We ran r2SCAN meta-GGA on Cs2Zn2O3 (#12) and found that its r2SCAN gap without the coupling is 2.34 eV. We ran r2SCAN meta-GGA on BaMg6Ga4 (P-6m2) and found that its plasma frequency is 3.62 eV, its rms Fermi velocity is 6.50 ×10⁵ m/s, its resistivity times mean free path is 25.2 ×10⁻¹⁶ Ω m², its lowest plasma frequency is 3.35 eV, its highest plasma frequency is 4.10 eV and its resistivity times mean free path along best axis is 19.9 ×10⁻¹⁶ Ω m². When Bi9Si6O26 (#1) is calculated with r2SCAN meta-GGA, the volume is 14.2 Å³ per atom. When AgZn3Al4 (#12) is calculated with r2SCAN meta-GGA, the mean Bader basin volume (Ag) is 18.4 Å³, the mean Bader basin volume (Zn) is 15.9 Å³ and the mean Bader basin volume (Al) is 14.6 Å³. When La2Ni12Si7 (P-6) is calculated with r2SCAN meta-GGA, the mean Bader basin volume (La) is 18.8 Å³, the mean Bader basin volume (Ni) is 12.4 Å³ and the mean Bader basin volume (Si) is 12.9 Å³. We ran r2SCAN meta-GGA on Ca3Ag2Al (P4/mmm) and found that its colour CIELAB (L*) is 79, its colour CIELAB (a*) is 1, its colour CIELAB (b*) is 8 and its colour CIELAB (C*) is 8. We ran r²SCAN+rVV10 on BPI3Br3 (#62) and found that its formation energy is -0.35 eV per atom. We ran r2SCAN meta-GGA on LaCu6 (#14) and found that its volume is 14.9 Å³ per atom. In experiments on it, the volume is 15.26 Å³/atom (diffraction). We ran r²SCAN+rVV10 shifted to the HSE06 gap on Cs2HgSiCl6 (#225) and found that its onset of direct absorption at 10 per μm is 3.22 eV, its direct absorption at 589 nm is 0.00 per μm and its efficiency of an ideal solar cell 0.5 μm thick by direct absorption is 2.2 %. We ran r2SCAN meta-GGA on TaPd5Ag2 (I4/mmm) and found that its elastic constant (C11) is 235 GPa, its elastic constant (C12) is 138 GPa, its elastic constant (C13) is 134 GPa, its elastic constant (C33) is 208 GPa, its elastic constant (C44) is 62.4 GPa and its elastic constant (C66) is 92.0 GPa. When Y2Ni4GeAs3 (#115) is calculated with r2SCAN meta-GGA, the states at the Fermi level per eV per atom of its element (Y 4d) is 0.39, the states at the Fermi level per eV per atom of its element (Ni 3d) is 0.54, the states at the Fermi level per eV per atom of its element (Ge 4s) is 0.10, the states at the Fermi level per eV per atom of its element (Ge 4p) is 0.24, the states at the Fermi level per eV per atom of its element (As 4s) is 0.044 and the states at the Fermi level per eV per atom of its element (As 4p) is 0.28. We ran r2SCAN meta-GGA on Y3Rh5Si2 (#127) and found that its absorption of a small sphere in water (400 to 700 nm) is 21 μm²/μm³ and its absorption of a small sphere in water (700 to 1350 nm) is 5.6 μm²/μm³. We ran r2SCAN meta-GGA on Sr3IrO6 (P1) and found that its energy above hull is 0.0 meV/atom, its cohesive energy is 5.26 eV/atom, its density is 6.44 g/cm³ and its formation energy with spin-orbit coupling is -2.313 eV/atom. We ran r2SCAN meta-GGA on Mg5PdZn4 (#123) and found that its formation energy is -0.22 eV per atom. We ran r2SCAN meta-GGA on MgCuSb (#194) and found that its states at Fermi level with spin-orbit coupling is 0.11 per eV per atom. We ran r²SCAN shifted to the HSE06 gap with spin–orbit coupling on C2H5ClN6PbS (P21/c) and found that its onset of direct absorption at 1 per μm is 3.79 eV, its calculated onset above band gap is 0.00 eV, its onset of direct absorption at 10 per μm is 3.95 eV, its direct absorption at 589 nm is 0.00 per μm and its efficiency of an ideal solar cell 0.5 μm thick by direct absorption is 0.3 %.